r2SCAN+D3(BJ)-ATM predicts that Ba2NbO6Ti (Fm-3m) has a calculated bandgap energy of 0.00 eV. hybrid DFT (HSE06) gives TaNb2Au6 (R-3m) a lowest optical-branch frequency at the BZ center (negative for an imaginary mode) of 50.45 1/cm. rVV10 gives ScSCl (Pmmn) a volume per atom of 23.2 Å³/atom. PET-OMAD-S (machine-learned potential) predicts that SbZr2 (P4/nmm) has a volume per atom of 22.0 Å³/atom. DFT (PBEsol) predicts that AlBGaP3 (P3m1) (remark: without LO-TO splitting) has a highest optical phonon frequency at Γ of 718 1/cm. hybrid DFT (HSE06) gives GeMgNi (P4/nmm) (remark: doubtful: it includes the strain energy of another functional's geometry) a heat of formation of -0.34 eV/atom. HISS gives FeNi5 (P-62m) a volume per atom of 11.3 Å³/atom. DFT (r2SCAN) gives Zn2TiO4 (zinc orthotitanate) (P-3m1) a heat of formation of -2.20 eV/atom. As measured, Zn2TiO4 (Fd-3m) has a formation enthalpy of -1650 kJ/mol (298 K, experimental value quoted from Kubaschewski's tables). DFT (r2SCAN) predicts that AsCl5Rb2 (I4mm) has a lowest optical-branch frequency at the BZ center (negative for an imaginary mode) of 38.84 1/cm, an average high-frequency dielectric constant of 2.836, an orientationally averaged refractive index in the long-wavelength limit of 1.684 and a refractive index difference ne − no of -0.158. hybrid DFT (HSE06) predicts that AuBa2ClO2 (R-3m) ((11-20) biaxial strain, ε∥ = +2%, ε⊥ = 0) has a calculated bandgap energy of 3.59 eV. DFT (r2SCAN) gives B2 nickel monoaluminide (Pm-3m) a second-order elastic constant C44 of 135.7 GPa, a Poisson's ratio from the Hill-averaged bulk and shear moduli of 0.302, a polycrystalline P-wave velocity of 7.003 km/s, a polycrystalline shear wave velocity of 3.732 km/s and a θD from the mean sound velocity of 546.7 K. As measured, NiAl (Pm-3m) has a C44 of 116.8 GPa (single crystal) and a Poisson's ratio of 0.307. PET-OMAD-S (machine-learned potential) predicts that RuGa2 (Fddd) has a volume per atom of 13.8 Å³/atom.